Simulation summary

| crystal | symmetry | case | experiment | theory | remark | result |
|---|---|---|---|---|---|---|
| V3MoO6 | R3 | - | - | r2SCAN+U+rVV10 | - | lowest optical phonon frequency 212 cm^-1 |
| LiSiBO4 | I-4, #82 | (100)-oriented surface | - | r2SCAN+rVV10 | - | ionisation energy 7.72 eV |
| YCo2B2C | I4/mmm, #139 | (110)-oriented surface, no spin | - | DFT-PBEsol | - | E_vac − EF 3.78 eV |
| Ni15Zn4Sb | P4/mmm, #123 | - | - | DFT (r2SCAN) | - | elastic shear modulus 78 GPa; Young's modulus E 206 GPa |
| LaRhTeO6 | P-31c, #163 | - | - | r2SCAN+rVV10 | - | ΔEf -1.98 eV/atom |
| SmB6O8[B(OH)3](OH)5 | P-1, #2 | - | - | hybrid DFT (HSE06) | 4f levels left out | computed bandgap energy 7.82 eV |
| monoclinic Lu2O3 | C2/m | - | Lu2O3 (I213): volume = 13.94 Å³/atom (diffraction) | DFT (r2SCAN) | - | cell volume per atom 12.8 Å^3/atom |
| VNi2P3 | Pmc21 | (120) surface, no spin | - | DFT (r2SCAN) | - | E_vac − EF 4.97 eV |
| aluminum monoselenide | P6_3/mmc, #194 | - | - | derived from AMSET without the carriers' screening of phonons (r2SCAN's bands fitted to HSE06's, with spin-orbit coupling), and from the phonons' Boltzmann equation (r2SCAN+rVV10) | - | maximum p-type thermoelectric figure of merit at 300 K (calculated κL) 0.0072 |
| GaSbS4 | P2/m, #10 | - | - | r2SCAN+rVV10 | - | B0 38 GPa |
| platinum digermanide | Pnnm, #58 | - | volume = 17.39 Å³/atom (diffraction) | optB86b-vdW | - | cell volume per atom 17.9 Å^3/atom |
| SrGe(PO4)2 | C2/m | - | - | a calculation of effective masses (r2SCAN on HSE06's structure, without spin-orbit coupling) | - | electron density-of-states effective mass 0.65 m0; m*_DOS,h 3.56 m0; average effective mass of holes 2.04 m0; minimum energy separation to the next conduction band for states near the CBM 1.79 eV; effective electron mass mn* in the direction of lowest mass 0.47 m0; maximum directional electron effective mass 0.88 m0 |
| BiTiNbO6 | Pna2_1, #33 | - | - | HSEsol | - | net magnetic moment μ 0.00 μ_B/atom |
| Sr3Zn2Bi4 | C2/m, #12 | - | - | DFT (r2SCAN) | - | calculated density 7.10 g/cm3; formation energy with respect to competing phases 22 meV atom⁻¹; cohesion energy 2.64 eV/atom; D(EF) 0.18 per eV per atom |
| CoZr2Se4 | C2/m, #12 | - | - | r2SCAN+DMFT at 600 K with no U on the anions and a fixed double counting | - | visible light transmittance of a 10 nm metal film (DMFT) 48 %; band gap in the paramagnetic state (DMFT optics) 0.0 eV; ∫σ_DMFT(ω)dω/∫σ_band(ω)dω for ħω below 0.5 eV 94 %; DMFT-calculated linear absorption coefficient for 5000 nm light 26.4 per μm; DMFT reflectance at 5000 nm 87 %; share of incident solar energy absorbed by a flat surface in DMFT 66.8 % |
| Sc5NCl8 | C2/m, #12 | - | - | DFT (r2SCAN) | - | B0 36 GPa |